First-principles data

Ca2FeReO6 [P21/c]
functional: PBEsol+U
electronic permittivity: 10.7
ionic permittivity: 15.7
refractive index: 3.26
birefringence: 0.275
reflectance below the gap: 0.282
electronic polarisability: 21.0 Å³ per formula unit

Ag2 Cu1 N4 O12 [P-1, No. 2]
functional: r2SCAN and HSE06
electronic permittivity: 2.80
ionic permittivity: 4.06
refractive index: 1.67
birefringence: 0.066
reflectance below the gap: 0.063
electronic polarisability: 21.3 Å³ per formula unit

Mg2ScNbO6 [R3]
functional: HSE
electronic permittivity: 3.95
refractive index: 1.99
birefringence: 0.040
reflectance below the gap: 0.109
electronic polarisability: 13.0 Å³ per formula unit

Ba1 Mn1 O8 S2 [P321, No. 150]
functional: HSE
electronic permittivity: 2.56
refractive index: 1.60
birefringence: 0.007
reflectance below the gap: 0.053
electronic polarisability: 14.1 Å³ per formula unit

Na₃Cu(NO₃)(P₂O₇)·3H₂O [P2₁/m, No. 11]
functional: r2SCAN and HSE06
electronic permittivity: 2.29
ionic permittivity: 3.44
refractive index: 1.51
birefringence: 0.059
reflectance below the gap: 0.042
electronic polarisability: 20.1 Å³ per formula unit

F5 O1 Sn2 [C2/m, No. 12]
functional: r²SCAN
electronic permittivity: 2.88
ionic permittivity: 10.7
refractive index: 1.70
birefringence: 0.075
reflectance below the gap: 0.067
electronic polarisability: 10.5 Å³ per formula unit

cubic CsFeO₂
functional: r2SCAN+U and HSE06
remark: has imaginary modes
electronic permittivity: 3.72
refractive index: 1.93
birefringence: 0.000
reflectance below the gap: 0.100
electronic polarisability: 8.83 Å³ per formula unit
highest polar longitudinal frequency: 815 cm-1

gadolinium aluminum garnet (Gd₃Al₅O₁₂)
functional: HSE
electronic permittivity: 3.39
refractive index: 1.84
birefringence: 0.000
reflectance below the gap: 0.088
electronic polarisability: 23.5 Å³ per formula unit

Ag1 Dy1 Te2 [P-42₁m, No. 113]
functional: r2SCAN and r2SCAN+rVV10
electronic permittivity: 9.95
ionic permittivity: 7.79
refractive index: 3.15
birefringence: 0.134
reflectance below the gap: 0.269
electronic polarisability: 20.8 Å³ per formula unit

Ca1 In2 Te4 [Cccm, No. 66]
functional: HSE
electronic permittivity: 8.64
refractive index: 2.94
birefringence: 0.531
reflectance below the gap: 0.242
electronic polarisability: 40.7 Å³ per formula unit

Br9 Cs3 Ho2 [R-3c, No. 167]
functional: HSE
electronic permittivity: 3.08
refractive index: 1.75
birefringence: 0.003
reflectance below the gap: 0.075
electronic polarisability: 48.9 Å³ per formula unit

Ge2 O7 Sr1 Ti1 [C2, No. 5]
functional: r²SCAN
electronic permittivity: 3.94
ionic permittivity: 12.8
refractive index: 1.98
birefringence: 0.049
reflectance below the gap: 0.109
electronic polarisability: 16.6 Å³ per formula unit

Mg1 Ni1 O2 [P4/mmm, No. 123]
functional: HSE
electronic permittivity: 4.08
refractive index: 2.02
birefringence: 0.006
reflectance below the gap: 0.114
electronic polarisability: 4.44 Å³ per formula unit

Ca2ScAlS5 [Cmc21]
functional: r²SCAN
electronic permittivity: 5.45
ionic permittivity: 9.94
refractive index: 2.33
birefringence: 0.069
reflectance below the gap: 0.160
electronic polarisability: 27.1 Å³ per formula unit

Cs2 F6 K1 Mo1 [Fm-3m, No. 225]
functional: HSE
electronic permittivity: 2.24
refractive index: 1.50
birefringence: 0.000
reflectance below the gap: 0.039
electronic polarisability: 13.7 Å³ per formula unit

Fe3 Ge2 V2 [R3m, No. 160]
functional: r²SCAN
electronic permittivity: 33.3
ionic permittivity: 40.9
refractive index: 5.77
birefringence: 0.159
reflectance below the gap: 0.497
electronic polarisability: 18.8 Å³ per formula unit

CdCr₂S₄ thiospinel
functional: r2SCAN and HSE06
electronic permittivity: 7.30
ionic permittivity: 3.01
refractive index: 2.70
birefringence: 0.000
reflectance below the gap: 0.211
electronic polarisability: 22.0 Å³ per formula unit
observed: electronic permittivity 7.84 (295 K, infrared reflectance), refractive index 2.97 (spinel, at 1500 nm, 298 K, ellipsometry)

Ba1 I4 O12 Pd1 [P1, No. 1]
functional: HSE
electronic permittivity: 3.60
refractive index: 1.90
birefringence: 0.273
reflectance below the gap: 0.096
electronic polarisability: 33.7 Å³ per formula unit

Bi1 Nd1 O6 Sr2 [P2₁/c, No. 14]
functional: r²SCAN
electronic permittivity: 4.26
ionic permittivity: 16.0
refractive index: 2.07
birefringence: 0.025
reflectance below the gap: 0.121
electronic polarisability: 19.4 Å³ per formula unit

Ge1 S1 [Imm2, No. 44]
functional: r2SCAN and r2SCAN+rVV10
electronic permittivity: 8.06
ionic permittivity: 4.44
refractive index: 2.84
birefringence: 0.370
reflectance below the gap: 0.230
electronic polarisability: 8.00 Å³ per formula unit
observed: Ge1 S1 (Pnma): electronic permittivity 14.8 (along c), refractive index 3.267 (at 589 nm)

Ga5 O14 Si1 Y3 [P3, No. 143]
functional: r²SCAN
electronic permittivity: 3.60
ionic permittivity: 20.4
refractive index: 1.90
birefringence: 0.028
reflectance below the gap: 0.096
electronic polarisability: 30.3 Å³ per formula unit

Na1 Se2 Sm1 [R-3m, No. 166]
functional: r2SCAN and r2SCAN+rVV10
electronic permittivity: 5.60
ionic permittivity: 8.17
refractive index: 2.37
birefringence: 0.309
reflectance below the gap: 0.165
electronic polarisability: 15.1 Å³ per formula unit

H2 O4 U1 [Cmce, No. 64]
functional: r2SCAN and r2SCAN+rVV10
electronic permittivity: 3.91
ionic permittivity: 5.50
refractive index: 1.98
birefringence: 0.146
reflectance below the gap: 0.108
electronic polarisability: 8.65 Å³ per formula unit
observed: H2 O4 U1 (β, Pbca): refractive index 1.78 (at 589 nm, greatest principal value)

O12 Ru2 Y5 [C2/m, No. 12]
functional: HSE
electronic permittivity: 5.27
refractive index: 2.29
birefringence: 0.693
reflectance below the gap: 0.154
electronic polarisability: 34.9 Å³ per formula unit

Li1 Rb1 S1 [P4/nmm, No. 129]
functional: r²SCAN
electronic permittivity: 3.51
ionic permittivity: 4.42
refractive index: 1.87
birefringence: 0.033
reflectance below the gap: 0.092
electronic polarisability: 7.68 Å³ per formula unit

Co1 Cr4 O8 Zn1 [F-43m, No. 216]
functional: HSE
electronic permittivity: 4.51
refractive index: 2.12
birefringence: 0.000
reflectance below the gap: 0.130
electronic polarisability: 18.7 Å³ per formula unit

Ba1 La4 O13 Si3 [P6₃, No. 173]
functional: HSE
electronic permittivity: 3.37
refractive index: 1.83
birefringence: 0.025
reflectance below the gap: 0.087
electronic polarisability: 32.0 Å³ per formula unit

Ga1 Na1 O4 Si1 [P6₃, No. 173]
functional: r²SCAN
electronic permittivity: 2.57
ionic permittivity: 4.03
refractive index: 1.60
birefringence: 0.019
reflectance below the gap: 0.054
electronic polarisability: 7.42 Å³ per formula unit

monoclinic AlNbO4 [C2/m]
functional: HSE
electronic permittivity: 3.72
refractive index: 1.93
birefringence: 0.092
reflectance below the gap: 0.101
electronic polarisability: 8.01 Å³ per formula unit

F6 Ho1 K1 Rb2 [Fm-3m, No. 225]
functional: r²SCAN
remark: has imaginary modes
electronic permittivity: 1.98
refractive index: 1.41
birefringence: 0.000
reflectance below the gap: 0.029
electronic polarisability: 11.8 Å³ per formula unit
highest polar longitudinal frequency: 476 cm-1

Am1 Cl1 O1 [P4/nmm, No. 129]
functional: PBEsol+U
electronic permittivity: 5.00
ionic permittivity: 11.9
refractive index: 2.24
birefringence: 0.094
reflectance below the gap: 0.146
electronic polarisability: 7.28 Å³ per formula unit

GaAlN2 [Pmc21]
functional: HSE
electronic permittivity: 4.61
refractive index: 2.15
birefringence: 0.035
reflectance below the gap: 0.133
electronic polarisability: 5.68 Å³ per formula unit
observed: Al0.5Ga0.5N (alloy, P63mc): electronic permittivity 4.4 (film, in the basal plane, infrared ellipsometry)